As measured, Mg0.5Zn0.5O (alloy, P63mc) has a band gap of 4.5 eV (film).
Task: estimate the PBE result for the (11-20) face of ordered Mg0.5Zn0.5O in No. 160 (6.5 Å thick).
Answer: calculated smallest direct gap 2.126 eV

Task: estimate the MACE-MPA-0 (machine-learned potential) result for the (11-20) surface of AgInTe2 in R-3m (6.3 Å film).
Answer: γ_surf 0.37 J/m²